{"compound": "Cs2Pt3S4", "space_group": "Fmmm, No. 69", "observed": "volume 26.22 Å³/atom (diffraction)", "method": "SevenNet-0+D3(BJ) (machine-learned potential)", "average volume per atom [Å³ per atom]": 26}
{"compound": "Zr5Ru4Cu", "space_group": "P4/mmm, No. 123", "method": "r2SCAN", "average volume per atom [Å³ per atom]": 17}
{"compound": "germanium ditelluride (GeTe2)", "space_group": "I-42d, No. 122", "method": "LDA", "average volume per atom [Å³ per atom]": 31}
{"compound": "Sr4CaS5", "space_group": "I4/mmm", "method": "PET-OMAD-S (machine-learned potential)", "average volume per atom [Å³ per atom]": 26}
{"compound": "BaPdTe", "space_group": "Fdd2, No. 43", "method": "HSE06", "average volume per atom [Å³ per atom]": 29}
{"compound": "ZrRuNiIn", "space_group": "F-43m, No. 216", "method": "MACE-MPA-0 (machine-learned potential)", "average volume per atom [Å³ per atom]": 17}
{"compound": "Zr4AuGaN2", "space_group": "P-6m2, No. 187", "method": "PBEsol", "average volume per atom [Å³ per atom]": 16}
{"compound": "mercury sulfide (HgS)", "space_group": "P4_2/mnm, No. 136", "observed": "HgS (F-43m): volume 25.05 Å³/atom (diffraction)", "method": "r2SCAN+D3(BJ)", "average volume per atom [Å³ per atom]": 27}
{"compound": "ZrIrCu", "space_group": "Cmcm, No. 63", "method": "MACE-MPA-0 (machine-learned potential)", "average volume per atom [Å³ per atom]": 17}
{"compound": "PdNi5Te6Se2", "space_group": "R3m, No. 160", "method": "MACE-MPA-0 (machine-learned potential)", "average volume per atom [Å³ per atom]": 21}
{"compound": "NiPtO4", "space_group": "P2/m, No. 10", "method": "rev-vdW-DF2", "average volume per atom [Å³ per atom]": 11}
{"compound": "Ir4Cu", "space_group": "I4/m, No. 87", "method": "r2SCAN", "average volume per atom [Å³ per atom]": 14}